DFT results

| compound | space group | case | theory | remark | result | measured |
|---|---|---|---|---|---|---|
| ZnTiBr6 | R-3 | - | SCAN0 | - | calculated Eg 2.95 eV | - |
| C16H28N2O2Zn | C2 | - | rVV10 | - | atomic volume 8.5 A^3/atom | volume 8.84 Å³/atom (110 K, diffraction) |
| SrTlO₆Br | No. 149 | - | MS2 | doubtful: it includes the strain energy of another functional's geometry | heat of formation -0.61 eV/atom | - |
| ordered Ba₀.₅Sr₀.₅Co₂O₄ | No. 147 | - | PBEsol+SOC | - | highest spin moment of any atom 2.080 Bohr magnetons; maximum absolute site-resolved orbital moment m_orb 0.093 Bohr magnetons | - |
| W₃Au | No. 223 | +0.8% strain applied along the [111] axis | r2SCAN+SOC | - | atomic volume 16.0 A^3/atom | - |
| ordered In₀.₄Al₀.₂Ga₀.₄P₀.₈As₀.₂ | No. 8 | +1.2% strain applied along the [100] axis | r2SCAN meta-GGA | - | hole effective mass mh* harmonically averaged over directions 0.228 mₑ; total energy per atom referenced to zero strain 1.246 meV/atom; σ (uniaxial, tension positive) 1.490 GPa | - |
| ordered Cd₀.₅Hg₀.₅S₀.₅Se₀.₅ | No. 156 | - | AM05 | - | atomic volume 27.1 A^3/atom | - |
| Pt₄In₃Tl | No. 69 | - | rev-vdW-DF2 | doubtful: it includes the strain energy of another functional's geometry | heat of formation -0.17 eV/atom | - |
| Fe₃Ir₄Si | No. 139 | - | PET-OMat-S (machine-learned potential) | not the ground state | isotropic shear modulus μ (Hill approximation) 58.61 GPa; E_Hill 156.3 GPa; elastic constant C11 199.7 GPa; elastic constant C12 109.0 GPa; elastic constant C13 190.6 GPa; elastic constant C33 276.5 GPa | - |
| La3CuPbS7 | P63 | - | DFT (PBEsol) | - | elastic constant C13 45.05 GPa; elastic constant C33 72.50 GPa; elastic constant C44 31.04 GPa; Poisson's ratio νH in the Hill approximation 0.290; longitudinal acoustic velocity (polycrystalline average) 4.216 km s⁻¹; transverse wave speed cT in a polycrystalline solid 2.294 km s⁻¹ | - |
| MoSnPtS₆ | No. 156 | - | HSE06 hybrid DFT | - | calculated Eg 0.00 eV | - |
| Sc₂AuIn₃ | No. 156 | - | DFT (PBEsol) | - | heat of formation -0.50 eV/atom | - |
| FePd₃Au | No. 63 | lattice fixed to that of FePd₃Cu | r2SCAN+rVV10 | - | magnetic moment 0.83 μB per atom | - |
| ordered Ta₀.₈Nb₀.₂W | No. 123 | - | WC | doubtful: it includes the strain energy of another functional's geometry | heat of formation -0.09 eV/atom | - |
| Cu₂GaFeO₄ | No. 187 | +2.25% shear deformation between [11̄00] and [0001] | r2SCAN meta-GGA | - | highest spin moment of any atom 4.030 Bohr magnetons; total energy per atom referenced to zero strain 0.493 meV/atom; shear stress 0.595 GPa | - |
| AuInGeSe₂S₂ | No. 5 | -1.6% strain applied along the [100] axis | DFT (PBEsol) | - | electron effective mass m* 0.09 mₑ | - |
| Au2InSn4 | R-3m | - | HSE03+SOC | - | atomic volume 25.7 A^3/atom | - |
| Sn₂ZrPbO₆ | No. 99 | 2.5 GPa | SCAN | - | hole effective mass mh* harmonically averaged over directions 0.756 mₑ | - |
| Sn₂PtS₆ | - | free-standing 2D crystal | r2SCAN meta-GGA | - | unit-cell edge length a 3.630 Å; unit-cell parameter b 18.76 Å; mean NN distance 2.467 Å; vertical distance between the top and bottom atoms 2.974 Å | - |
| BaYCu2Ga2 | P-3m1 | +2.4% uniaxial strain along [1-100], other dimensions held | r2SCAN meta-GGA | - | mean NN distance 2.824 Å; distance from barium to the closest atom in its first coordination shell 3.606 Å; maximum first-shell bond length around barium 3.917 Å | - |
| VMnIrRh | No. 47 | - | r2SCAN meta-GGA | doubtful | compression modulus 208 GPa | - |
| C6N4 | P21/c | +0.8% biaxial strain in the (010) plane | PBEsol+D3(BJ) | doubtful | hole effective mass mh* harmonically averaged over directions 2.273 mₑ | - |
| NiAl₃ | No. 47 | (001) in-plane biaxial strain of +1.6% | vdW-DF | without LO-TO splitting | ω_max(Γ) 376 cm-1 | - |
| MgZn₅S₆ | No. 21 | -3% strain applied along the [001] axis | r2SCAN meta-GGA | - | electron effective mass m* 0.21 mₑ | - |
| Rb₂Sc₂As₂S | No. 139 | - | DFT-LDA | doubtful: it includes the strain energy of another functional's geometry | heat of formation -1.11 eV/atom | - |
| ZnO₂ | No. 205 | +3% strain applied along the [111] axis | HSE06 hybrid DFT | - | calculated Eg 4.31 eV | ZnO2 (Pa-3): band gap 4.6 eV (nanostructure, optical absorption) |
| Li2AlGaSe4 | I-4 | - | DFT (PBEsol) | - | electron effective mass m* 0.26 mₑ | - |
| ZnCrF₆ | No. 148 | - | r2SCAN-L | - | magnetic moment 0.25 μB per atom | - |
| ordered NbMo₂.₅W₂.₅ | No. 13 | - | HSE06 hybrid DFT | - | calculated Eg 0.00 eV | - |
| BaIn₄Sb₂ | No. 12 | - | PET-OMAD-S (machine-learned potential) | - | atomic volume 29.9 A^3/atom | - |
| Ni₁₀HgAu | No. 12 | +6.75% shear deformation between [010] and [100] | DFT (PBEsol) | - | DOS within ~0.4 eV of EF 1.512 states/eV per atom; spin polarization ratio near the Fermi energy -54.41 %; highest spin moment of any atom 0.558 Bohr magnetons; total energy per atom referenced to zero strain 17.86 meV/atom; shear stress 7.539 GPa | - |
| Pt₂AgIn₄ | No. 166 | lattice fixed to that of Ni₂AgIn₄ | r2SCAN meta-GGA | - | compression modulus 147 GPa | - |